formula, symmetry, system, functional, theoretical minimum vertical band gap [eV], measured
SiS₂, I4̄2d, at 6 GPa, AM05, 2.403, -
ZnCdSeTe, P3m1, -, GW (G0W0 from r2SCAN), 1.837, -
ordered Ga₀.₂₅Al₀.₇₅N, R3m, -, DD-r2SCANH, 5.205, "Ga0.25Al0.75N (alloy, wurtzite, P63mc): band gap 5.25 eV (film, 300 K, deep-UV photoluminescence)"
ordered Hf₀.₈Zr₀.₂S₂, C2/m, +1.5% shear deformation between [010] and [001], GW (G0W0 from PBEsol), 1.837, -